compound  symmetry  system  method  result  experimental value
NbW$_6$  Fmmm, #69  -  PBE  lattice parameter along the a axis 3.198 Å; lattice parameter b 4.524 Å; c-axis length 31.71 Å; ρ$_{calc}$ 17.32 g/cc; avg. NN distance r$_{NN}$ 2.752 Å; shortest W nearest-neighbour distance 2.746 Å  -
hexagonal CuSe  -  -0.8% biaxial strain parallel to (0001)  PBEsol  lattice parameter along the a axis 3.929 Å; c-axis length 17.24 Å; ρ$_{calc}$ 6.161 g/cc; avg. NN distance r$_{NN}$ 2.334 Å; shortest Cu nearest-neighbour distance 2.268 Å; maximum distance from Cu to its first-shell neighbors 2.433 Å  unstrained CuSe (covellite type (B18), P63/mmc): a = 3.94, c = 17.25 Å; unstrained CuSe (klockmannite, P63/mmc): density 6.122 g/cm³ (298 K, X-ray density)
Fe$_4$Mn  R$\bar{3}$m, #166  under 4.5 GPa pressure  PBE  lattice parameter along the a axis 2.447 Å; c-axis length 30.07 Å; ρ$_{calc}$ 8.888 g/cc; avg. NN distance r$_{NN}$ 2.444 Å  -
wurtzite CdS  -  uniaxial [11$\bar{2}$0] strain of +2%  PBEsol  lattice parameter along the a axis 4.120 Å; c-axis length 6.687 Å; ρ$_{calc}$ 4.810 g/cc; avg. NN distance r$_{NN}$ 2.527 Å; shortest S nearest-neighbour distance 2.527 Å; maximum distance from S to its first-shell neighbors 2.533 Å  unstrained CdS (P63mc): a = 4.135, c = 6.712 Å (298 K, powder X-ray diffraction), density 4.82 g/cm³ (300 K)
NdNiGe3  Cmmm  -  PBE  lattice parameter along the a axis 4.154 Å; lattice parameter b 21.91 Å; c-axis length 4.185 Å  -
GeSiO$_4$  Cmmm, #65  uniaxial [100] strain of +1.2%  PBE  lattice parameter along the a axis 6.200 Å; lattice parameter b 6.212 Å; c-axis length 2.789 Å; ρ$_{calc}$ 5.093 g/cc; avg. NN distance r$_{NN}$ 1.830 Å; shortest O nearest-neighbour distance 1.804 Å  -
WGeSiO$_6$  P2, #3  -  rev-vdW-DF2  lattice parameter along the a axis 5.385 Å; lattice parameter b 4.998 Å; c-axis length 5.811 Å; ρ$_{calc}$ 4.160 g/cc; avg. NN distance r$_{NN}$ 1.694 Å; angle β between the conventional lattice vectors a and c 103.8 degrees  -
Mn$_6$RuPd  P$\bar{6}$m2, #187  -0.75% biaxial strain parallel to (0001)  PBEsol  lattice parameter along the a axis 5.077 Å; c-axis length 4.002 Å; ρ$_{calc}$ 9.983 g/cc; avg. NN distance r$_{NN}$ 2.401 Å; shortest Ru nearest-neighbour distance 2.541 Å; maximum distance from Ru to its first-shell neighbors 2.544 Å  -
Ag$_2$NiSn  P4/nmm, #129  -1.5% biaxial strain parallel to (001)  PBEsol  lattice parameter along the a axis 4.127 Å; c-axis length 7.534 Å; ρ$_{calc}$ 10.17 g/cc; avg. NN distance r$_{NN}$ 2.695 Å; shortest Ag nearest-neighbour distance 2.701 Å; maximum distance from Ag to its first-shell neighbors 3.315 Å  -
LaSi2TaO8  I-4m2  at 7.5 GPa  PBEsol  lattice parameter along the a axis 6.769 Å; c-axis length 5.933 Å; ρ$_{calc}$ 6.157 g/cc; avg. NN distance r$_{NN}$ 1.725 Å; shortest Ta nearest-neighbour distance 2.102 Å; maximum distance from Ta to its first-shell neighbors 2.142 Å  -
ZnCdAl  P4mm, #99  uniaxial [110] strain of -1%  PBEsol  lattice parameter along the a axis 2.901 Å; c-axis length 6.413 Å; ρ$_{calc}$ 6.302 g/cc; avg. NN distance r$_{NN}$ 2.673 Å; shortest Zn nearest-neighbour distance 2.690 Å; maximum distance from Zn to its first-shell neighbors 2.901 Å  -
SnZrS$_2$  R$\bar{3}$m, #166  -  PBEsol  lattice parameter along the a axis 3.464 Å; c-axis length 24.82 Å; ρ$_{calc}$ 5.292 g/cc; avg. NN distance r$_{NN}$ 2.726 Å; shortest S nearest-neighbour distance 2.556 Å; maximum distance from S to its first-shell neighbors 2.556 Å  -
AgMgAuSn  F$\bar{4}$3m, #216  under 4.5 GPa pressure  PBEsol  lattice parameter along the a axis 6.615 Å; ρ$_{calc}$ 10.28 g/cc; avg. NN distance r$_{NN}$ 2.864 Å; shortest Sn nearest-neighbour distance 2.864 Å; maximum distance from Sn to its first-shell neighbors 2.864 Å; ΔV/V -4.542 %  -
MnFe$_2$V$_2$O$_8$  Cmce, #64  -  PBE+U  lattice parameter along the a axis 6.267 Å; lattice parameter b 11.90 Å; c-axis length 8.483 Å  -
Zr2WSiO8  R3m  +1.5% uniaxial strain along [0001]  r2SCAN  lattice parameter along the a axis 5.903 Å; c-axis length 31.07 Å; ρ$_{calc}$ 2.776 g/cc; avg. NN distance r$_{NN}$ 1.780 Å; shortest Zr nearest-neighbour distance 1.963 Å; maximum distance from Zr to its first-shell neighbors 1.994 Å  -
Mg$_4$NSbCl$_2$  I$\bar{4}$m2, #119  -  PBEsol  lattice parameter along the a axis 5.108 Å; c-axis length 11.90 Å; ρ$_{calc}$ 3.251 g/cc; avg. NN distance r$_{NN}$ 2.400 Å  -
InF3  R-3c  -  PBE  lattice parameter along the a axis 5.542 Å; c-axis length 14.62 Å; ρ$_{calc}$ 4.401 g/cc; avg. NN distance r$_{NN}$ 2.106 Å  a = 5.41, c = 14.377 Å (diffraction), density 4.4 g/cm³
Pd$_2$NiGe$_2$Si  P$\bar{4}$m2, #115  -2.4% biaxial strain parallel to (001)  PBEsol  lattice parameter along the a axis 3.266 Å; c-axis length 7.958 Å; ρ$_{calc}$ 8.703 g/cc; avg. NN distance r$_{NN}$ 2.458 Å; shortest Ge nearest-neighbour distance 2.532 Å; maximum distance from Ge to its first-shell neighbors 2.910 Å  -
PtNi3Si4  Pm  +1% biaxial strain in the (001) plane  PBEsol  lattice parameter along the a axis 5.245 Å; lattice parameter b 3.462 Å; c-axis length 5.611 Å; ρ$_{calc}$ 7.882 g/cc; avg. NN distance r$_{NN}$ 2.305 Å; shortest Ni nearest-neighbour distance 2.246 Å  -
Ti$_4$Pt$_3$NiSi$_8$  Pm, #6  uniaxial [001] strain of +2%  PBE  lattice parameter along the a axis 5.753 Å; lattice parameter b 3.602 Å; c-axis length 11.95 Å; ρ$_{calc}$ 7.127 g/cc; avg. NN distance r$_{NN}$ 2.448 Å; shortest Pt nearest-neighbour distance 2.408 Å  -
Hf$_2$ZrMoN$_4$  P3m1, #156  -  PBEsol  lattice parameter along the a axis 3.041 Å; c-axis length 11.36 Å; ρ$_{calc}$ 10.95 g/cc; avg. NN distance r$_{NN}$ 2.234 Å; shortest Zr nearest-neighbour distance 2.307 Å; maximum distance from Zr to its first-shell neighbors 2.328 Å  -
Li$_6$MnNi$_2$O$_6$  C2/c, #15  -  PBE+U  lattice parameter along the a axis 10.93 Å; lattice parameter b 10.50 Å; c-axis length 5.396 Å; angle β between the conventional lattice vectors a and c 117.0 degrees  -
Ta$_3$NbO$_{10}$  Amm2, #38  -3.6% biaxial strain parallel to (001)  PBEsol  lattice parameter along the a axis 6.874 Å; lattice parameter b 6.888 Å; c-axis length 9.710 Å; ρ$_{calc}$ 5.748 g/cc; avg. NN distance r$_{NN}$ 1.858 Å; shortest O nearest-neighbour distance 1.837 Å  -
WTe2  Pmn21  +1% uniaxial strain along [010]  PBE+D3(BJ)  lattice parameter along the a axis 3.478 Å; lattice parameter b 6.326 Å; c-axis length 13.54 Å; ρ$_{calc}$ 9.791 g/cc; avg. NN distance r$_{NN}$ 2.746 Å; shortest W nearest-neighbour distance 2.710 Å  WTe2 (orthorhombic Td, Pmn21): a = 3.496, b = 6.282, c = 14.073 Å (earlier experimental lattice parameter, on the paper's own axes); unstrained WTe2 (orthorhombic, Pmn21): density 9.43 g/cm³ (298 K)
InGaNSb  P3m1  at 1.5 GPa  PBEsol  lattice parameter along the a axis 3.850 Å; c-axis length 6.548 Å; ρ$_{calc}$ 6.329 g/cc; avg. NN distance r$_{NN}$ 2.174 Å; average of the 4 shortest interatomic distances from the N site 2.194 Å  -
HfSi$_4$C$_3$Ge$_2$  I$\bar{4}$m2, #119  uniaxial [001] strain of -3%  PBEsol  lattice parameter along the a axis 3.429 Å; c-axis length 25.23 Å; ρ$_{calc}$ 5.285 g/cc; avg. NN distance r$_{NN}$ 2.037 Å; shortest Si nearest-neighbour distance 1.918 Å; maximum distance from Si to its first-shell neighbors 1.971 Å  -
Co5Ag2Cu  P3m1  -1.5% biaxial strain in the (0001) plane  PBEsol  lattice parameter along the a axis 2.545 Å; c-axis length 17.06 Å; ρ$_{calc}$ 9.961 g/cc; avg. NN distance r$_{NN}$ 2.465 Å; shortest Co nearest-neighbour distance 2.391 Å; maximum distance from Co to its first-shell neighbors 2.751 Å  -
NiAs-type PtSb  -  -  PBEsol  lattice parameter along the a axis 4.172 Å; c-axis length 5.459 Å; ρ$_{calc}$ 12.79 g/cc; avg. NN distance r$_{NN}$ 2.749 Å  a = 4.13, c = 5.47 Å (NiAs type)
InGaZnO$_4$  Imma, #74  -  PBEsol  lattice parameter along the a axis 6.048 Å; lattice parameter b 6.187 Å; c-axis length 8.656 Å; ρ$_{calc}$ 6.437 g/cc; avg. NN distance r$_{NN}$ 2.022 Å  InGaZnO4 (R-3m): density 6.1 g/cm³ (single crystal, epitaxial film, X-ray reflectivity)
Al$_3$As$_2$PO$_{12}$  C2, #5  -  PBE  lattice parameter along the a axis 8.801 Å; lattice parameter b 5.154 Å; c-axis length 11.36 Å; ρ$_{calc}$ 2.925 g/cc; avg. NN distance r$_{NN}$ 1.667 Å; angle β between the conventional lattice vectors a and c 90.35 degrees  -
B11 TiAg  P4/nmm  +0.75% biaxial strain in the (001) plane  PBE  lattice parameter along the a axis 2.934 Å; c-axis length 8.164 Å; ρ$_{calc}$ 7.361 g/cc; avg. NN distance r$_{NN}$ 2.864 Å; shortest Ag nearest-neighbour distance 2.934 Å; maximum distance from Ag to its first-shell neighbors 2.957 Å  unstrained TiAg (P4/nmm): a = 2.903 Å
W2MoSi6  C2/m  +1% biaxial strain in the (001) plane  PBEsol  lattice parameter along the a axis 12.09 Å; lattice parameter b 4.575 Å; c-axis length 4.507 Å; ρ$_{calc}$ 8.573 g/cc; avg. NN distance r$_{NN}$ 2.593 Å; shortest W nearest-neighbour distance 2.603 Å  -